Calculated properties

* C40 CrSi2, -3% isotropic strain within the (0001) plane: hybrid DFT (HSE06) volume 10.9 Å³ per atom [experimental value: unstrained CrSi2 (P6422): volume = 12.02 Å³/atom (diffraction)]
* NbAl2 (space group P6/mmm): SCAN volume 16.1 Å³ per atom
* AuAs3O8 (space group C2/m): HSE12s volume 14.9 Å³ per atom
* LaCu3Si (space group P4mm): vdW-DF3-opt1 volume 16.8 Å³ per atom
* Pd, +3.6% [110] uniaxial strain: DFT (r2SCAN) volume 15.0 Å³ per atom [experimental value: unstrained Pd (Fm-3m): volume = 14.75 Å³/atom (diffraction)]
* CdZn2Se3 (space group P3m1), at 1.5 GPa: hybrid DFT (HSE06) volume 24.4 Å³ per atom
* Ba2PdO4 (space group Cmmm): hybrid DFT (HSE06) volume 19.1 Å³ per atom
* B20 NiSi (space group P213), -2.4% uniaxial strain along [001]: PET-MAD-S 1.6 (machine-learned potential) volume 11.2 Å³ per atom [experimental value: unstrained NiSi (Pnma): volume = 12.09 Å³/atom (diffraction)]
* B3P2Sb (space group Imm2), P = 6 GPa: DFT (r2SCAN) volume 13.0 Å³ per atom
* HfZrGa (space group P4/nmm): DFT (PBEsol) volume 19.8 Å³ per atom
* CaZrTeO6 (space group P312): optPBE-vdW volume 14.1 Å³ per atom
* rutile SnO2 (space group P42/mnm), -2% [001] uniaxial strain: hybrid DFT (HSE06) volume 12.0 Å³ per atom [experimental value: unstrained SnO2 (P42/mnm): volume = 11.97 Å³/atom (diffraction)]